crystal	symmetry	case	expt.	theory	volume [A^3/atom]
Ba1 Ge1 Ir1	P4/nmm, No. 129	biaxially strained by -3% in the (001) plane	-	r²SCAN	28.5
Al1 In1 N2	Pmc21, No. 26	-	-	r²SCAN	12.8
TiMoGe2Si2	Amm2	-	-	CHGNet 0.3.0 (machine-learned potential)	14.9
Ge1 Ir2 La2 Si1	P4mm, No. 99	-	-	PBEsol	21.0
Re3 S3 Se2 Te1	Cm, No. 8	-	-	LDA	18.9
Mo1 S4 W1	P-6m2, No. 187	biaxially strained by +1.5% in the (0001) plane	-	vdW-DF-cx	18.1
HfZnBi	I4/mmm	-	-	HSE06	22.6
As1 Rh1 Zr1	F-43m, No. 216	-	-	PET-OMat-S (machine-learned potential)	18.9
Ga1 La2 Si2	Immm, No. 71	-	-	LDA	22.5
cobalt monoboride	P-6m2, No. 187	-	CoB (Pnma): volume 7.86 Å³/atom (diffraction)	SCAN	8.1
Bi1 In2 O8 P1	Immm, No. 71	-	-	r2SCAN+rVV10	11.5
Sr3CaO4	Pm-3m	-	-	SG4	16.2
Hf1 Se4 Ti1	P2/m, No. 10	biaxially strained by -2% in the (100) plane	-	rVV10	23.5
K2 Pt1 S2	Immm, No. 71	-	volume 23.82 Å³/atom (diffraction)	PET-OMat-S (machine-learned potential)	25.0
lead sesquioxide	P21/c, No. 14	under 4 GPa	Pb2O3 (P21/c) at ambient pressure: volume 15.28 Å³/atom (diffraction)	r²SCAN	15.0
Au4 Hf1 Mn1	P4/mmm, No. 123	under 8 GPa	-	r²SCAN	16.9